GGA-PBEsol gives MgGa2 (Imma) a calculated band-gap energy of 0.0 eV.

an optimally tuned hybrid with spin-orbit coupling gives Ba2ZnO2I2 (C2/m) a calculated band-gap energy of 5.9 eV.

HSE predicts that GaAlP2S8 (P222) has a calculated band-gap energy of 3.7 eV.

HSE gives Mg7H12F2 (C2/m) a calculated band-gap energy of 5.8 eV.

HSE gives Mg6GeN2Se (P4/mmm) a calculated band-gap energy of 0.6 eV.

HSE predicts that Cs6OSe2 (Fm-3m) has a calculated band-gap energy of 2.8 eV.

G0W0 with spin-orbit coupling gives wurtz-stannite Li2CdSiS4 a calculated band-gap energy of 4.6 eV. In the lab, it shows a band gap of 3.76 eV (orthorhombic).

HSE gives KNH2 (P2_1/m) a calculated band-gap energy of 3.6 eV.

r²SCAN gives BeP (C2/m) a calculated band-gap energy of 0.4 eV.

HSE gives wurtzite ZnTe (P6_3mc) a calculated band-gap energy of 2.2 eV. In experiments on ZnTe (P63mc), the band gap is 2.3 eV (nanostructure, micro-photoluminescence of single nanowires at room temperature).

r2SCAN+rVV10 predicts that K3Au2C6 (P-3m1) has a calculated band-gap energy of 0.0 eV.

HSE predicts that LiCa2Ta3O10 (I-4m2) has a calculated band-gap energy of 3.6 eV.

GGA-PBEsol gives LiAl2 (P4/nmm) a calculated band-gap energy of 0.0 eV.

r²SCAN predicts that Th4Re3Tc3Al2 (P-6m2) has a calculated band-gap energy of 0.0 eV.

r²SCAN gives Rb2RhInH6 (Fm-3m) a calculated band-gap energy of 1.1 eV.

G0W0 with spin-orbit coupling gives CsLaTe2 (R-3m) a calculated band-gap energy of 2.3 eV.

HSE gives anti-Ruddlesden–Popper Ca4As2O (I4/mmm) a calculated band-gap energy of 1.9 eV.

r²SCAN predicts that MgSn2WO6 (R3) has a calculated band-gap energy of 1.5 eV.

HSE gives CsKMo2S6 (P1) a calculated band-gap energy of 2.2 eV.

r2SCAN+rVV10 predicts that NaTh2N3 (Immm) has a calculated band-gap energy of 1.4 eV.

HSE gives Tl2Zr(BO3)2 (R-3m) a calculated band-gap energy of 4.8 eV.

optB86b-vdW predicts that PbBi2Po2S2 (R-3m) has a calculated band-gap energy of 0.2 eV.

GW (G0W0 from r2SCAN) gives PdPtSeBr2 (Cm) (start: r²SCAN) a calculated band-gap energy of 1.4 eV.

HSE gives LiSbN2 (Pmc21) a calculated band-gap energy of 2.2 eV.